With r²SCAN, we obtain for V2W2CN3 (Pmm2) a total EPC strength λ of 0.540 and a 300 K electron mean free path of 6.753 nm.
Calculations on TiP-type zirconium monoarsenide (+1.8% shear, axes [11-20] and [0001]) with GGA-PBEsol yield a total EPC strength λ of 0.212 and a 300 K electron mean free path of 9.572 nm.
Calculations on Au3Ag (Cmmm) with GGA-PBEsol yield a total EPC strength λ of 0.164 and a 300 K electron mean free path of 35.77 nm.
With r²SCAN, we obtain for RhPtZnCd (Pmmm) (at the lattice parameters of RhPtZnIn) a total EPC strength λ of 0.221 and a 300 K electron mean free path of 16.34 nm.
Calculations on Ta2WRu (Fm-3m) with r²SCAN (remark: doubtful: two programs disagree under PBEsol) yield a total EPC strength λ of 0.117.
Calculations on MnP-type WP (Pnma) (+2% uniaxial strain along [100], other dimensions held) with GGA-PBEsol yield a total EPC strength λ of 0.462 and a 300 K electron mean free path of 4.475 nm. As measured, unstrained WP (Pnma) has an electron–phonon coupling constant of 0.453 (single crystal, by McMillan's formula, McMillan formula).
Calculations on fluorite-type lanthanum dihydride (under biaxial strain of +3% in the (110) plane, other dimensions fixed) with r²SCAN yield a total EPC strength λ of 0.286 and a 300 K electron mean free path of 7.040 nm.
Calculations on HfRuCu4 (F-43m) with r²SCAN yield a total EPC strength λ of 0.389 and a 300 K electron mean free path of 2.769 nm.